DFT results

formula & symmetry & system & method & volume [Å³ per atom] & expt. \\
\hline
CuGaS2 & R-3m & +3% biaxial strain in the (0001) plane & r²SCAN & 16.2 & unstrained CuGaS2 (I-42d): volume = 18.75 Å³/atom (diffraction) \\